Computed values

compound  space group  system  functional  remark  result  measured
cubic Ag1 O6 Ra2 Re1  Fm3̄m, No. 225  -  OFR2  -  formation energy from the elements -2.01 eV atom⁻¹  -
CoNi4  R-3m  -  r²SCAN  -  formation energy from the elements 0.00 eV atom⁻¹  -
monoclinic Cu6 In6 La1  C2/m, No. 12  gold substitutional on copper (site 1 of 2), on 1 of 12 sublattice sites  r²SCAN  -  lattice constant a 10.76 angstrom; lattice parameter b 9.382 angstrom; lattice parameter c 5.446 angstrom; mean distance between the dopant and its 10 nearest neighbours 2.866 angstrom; relative change in volume per atom 1.392 %  -
tetragonal Ga1 Pt1 Zr4  I422, No. 97  tantalum substitutional on zirconium, on 1 of 16 sublattice sites  r2SCAN+SOC  doubtful: it includes the strain energy of another functional's geometry  substitution energy 0.68 eV  -
trigonal Ge3 Se5 Sn3 Te1  P3m1, No. 156  lead substitutional on tin (site 2 of 3), on 1 of 9 sublattice sites  SevenNet-0 (machine-learned potential)  -  substitution energy -0.13 eV  -
MgCd3Se4  P3m1  neutral Mg vacancy, 32-atom cell, from the pure elements  DFT-LDA  doubtful: it includes the strain energy of another functional's geometry  formation energy 5.13 eV  -
orthorhombic C1 Ge1 Si8  Imm2, No. 44  -  GFN1-xTB (tight binding)  -  D(E) averaged from about 0.4 eV below to about 0.4 eV above E_F 0.071 states/eV per atom  -
Hg4Sr3ZnO8  R-3m  -  HSE  -  average volume per atom 18.5 Å³/atom  -
tetragonal Au2 In1  I4/mcm, No. 140  (101) surface plane, 11.4 Å thin film  r²SCAN  -  theoretical band gap 0.00 eV  -
Pt3ZnPb2  Cmcm  -  BLYP  -  theoretical band gap 0.00 eV  -
La3Zn2Ga  P4/mmm  Ag substituting for Zn, 1 in 8  vdW-DF  -  D(E) averaged from about 0.4 eV below to about 0.4 eV above E_F 0.919 states/eV per atom  -
V6MnRu  Amm2  neutral V-on-Mn antisite, 32-atom cell  r²SCAN  -  D(E) averaged from about 0.4 eV below to about 0.4 eV above E_F 0.926 states/eV per atom  -
orthorhombic Ba2 O4 Sn1  Ama2, No. 40  -  GGA-PBEsol  -  electron band mass 0.40 m₀  -
YbCu4Al8  Immm  neutral Cu-on-Al antisite (10-fold site), 26-atom cell, from the pure elements  GGA-PBEsol  doubtful: it relaxed to a cell whose proportions differ from the given one's by over 8%  formation energy -0.40 eV  -
orthorhombic Ag1 Au7 In6 Sn2  Pmm2, No. 25  neutral native indium interstitial, 32-atom supercell, referenced to the pure elements  HSE  doubtful: it includes the strain energy of another functional's geometry  formation energy 1.30 eV  -
trigonal Cu2 Ga1 Mg3 Y3  P31m, No. 157  neutral copper-site vacancy, calculated in a cell of 27 atoms  DFT-LDA  -  D(E) averaged from about 0.4 eV below to about 0.4 eV above E_F 0.774 states/eV per atom  -
tetragonal Ba2 Bi3 O2 Sr4  I4/mmm, No. 139  (100) surface plane, 7.6 Å thin film  MACE-MPA-0 (machine-learned potential)  -  γ_surf 0.54 J/m²  -
tetragonal In1 Ru3 Zr2  P4/mmm, No. 123  neutral zirconium-site vacancy, calculated in a cell of 24 atoms  GGA-PBEsol  -  D(E) averaged from about 0.4 eV below to about 0.4 eV above E_F 0.744 states/eV per atom  -
hexagonal Cu1 In1 Sc1  P6̄2m, No. 189  -  HISS  -  D(E) averaged from about 0.2 eV below to about 0.2 eV above E_F 0.262 states/eV per atom  -
cubic Al1 Cl6 Fr2 Na1  Fm3̄m, No. 225  -  r²SCAN  doubtful  hole effective mass (harmonic mean over directions) 2.010 m₀  -
MgZnO2  P63mc  neutral Zn vacancy, 32-atom cell  HSE  -  theoretical largest spacing between adjacent energy levels near the Fermi level 2.248 eV; theoretical HOMO-LUMO energy gap ΔE_HL 0.532 eV; net μ_spin per cell 2 μB; highest spin moment of any atom 0.571 μB  MgZnO2 (alloy, P63mc): band gap = 4.5 eV (film)
orthorhombic Al1 Ga3 P2 Sb2  Amm2, No. 38  -  HSE  -  theoretical largest spacing between adjacent energy levels near the Fermi level 0.916 eV; theoretical HOMO-LUMO energy gap ΔE_HL 0.916 eV  -
SrZnO2  R-3m  (11-20) surface, 7.6 Å film  vdW-DF-cx  -  valence band maximum below the vacuum level 4.13 eV  -
In2Al2AsSb3  Pm  neutral Sb vacancy (site 2 of 3), 32-atom cell, from the pure elements  OFR2  doubtful: it includes the strain energy of another functional's geometry  formation energy 2.29 eV  -
orthorhombic Al3 Ca4 Si1  Pmm2, No. 25  -  r2SCAN-L  -  D(E) averaged from about 0.4 eV below to about 0.4 eV above E_F 0.581 states/eV per atom  -
monoclinic Al4 Ge2 Mg2 Rh1  C2/m, No. 12  neutral rhodium-on-germanium antisite, 36-atom supercell, referenced to the pure elements  HSE  doubtful: it includes the strain energy of another functional's geometry  formation energy -1.79 eV  -
tetragonal Ba1 Ca1 Sb1  P4/nmm, No. 129  -  optB86b-vdW  doubtful: it includes the strain energy of another functional's geometry  formation energy from the elements -0.89 eV atom⁻¹  -
Ti2Ni2GeSi  Pmc21  (010) surface, 21.1 Å film  r2SCAN+rVV10  -  theoretical band gap 0.00 eV  -
hexagonal In1 Sn1  P6̄m2, No. 187  cadmium substitutional on indium, on 1 of 18 sublattice sites  GGA-PBEsol  -  substitution energy 0.17 eV  -
trigonal C6 Si4 Ta1 Ti1  P3m1, No. 156  phosphorus substitutional on silicon (site 1 of 4), on 1 of 16 sublattice sites  r2SCAN+SOC  doubtful: it includes the strain energy of another functional's geometry  substitution energy 0.76 eV  -
cubic As1 Mg1 Pt1  F4̄3m, No. 216  (110) surface plane, 10.7 Å thin film  GGA-PBEsol  -  γ_surf 0.95 J/m²  -
Pt5PdCu4  P4/mmm  (110) surface, 5.8 Å film  GGA-PBEsol  -  theoretical band gap 0.00 eV  -